Calculated properties

## TaNbS2Te2 in P3m1
optB88-vdW results
average volume per atom: 24.1 Å³ per atom

## Al1 Mo1 N1 in P4/nmm, No. 129
PET-MAD-S 1.6 (machine-learned potential) results
average volume per atom: 12.4 Å³ per atom

## WC-type MoN
PBE+D3(BJ) results
average volume per atom: 9.9 Å³ per atom
experiment: MoN (P63mc): volume = 10.01 Å³/atom (diffraction)

## matlockite-type BaFI in P4/nmm, No. 129, uniaxial strain ∥ [110]: -0.75%
PBE results
strain energy E$_{s}$: 0.129 meV atom⁻¹
uniaxial stress (+ tensile, − compressive): -0.196 GPa

## La1 Nb1 O4 in P2/c, No. 13
AM05 results
E$_{form}$: -3.28 eV/atom

## Al1 N2 Sc1 in P4/mmm, No. 123, -1.5% isotropic strain within the (100) plane
PBE results
c lattice constant: 4.283 Å
ρ: 4.174 g/cm3
average nearest-neighbor distance ⟨d$_{NN}$⟩: 2.141 Å
minimum first-shell distance around Al: 2.141 Å
d$_{max}$ from Al to its first coordination shell: 2.155 Å
out-of-plane strain normal to (100): 0.627 %

## Bi1 O6 Pb2 Ta1 in P4/mmm, No. 123
PBE results
average volume per atom: 15.7 Å³ per atom

## Al1 O3 Y1 in R32, No. 155, +1% isotropic strain within the (0001) plane
MACE-MPA-0 (machine-learned potential) results
strain energy E$_{s}$: 2.407 meV atom⁻¹
mean in-plane normal stress in the tension-positive convention: 3.263 GPa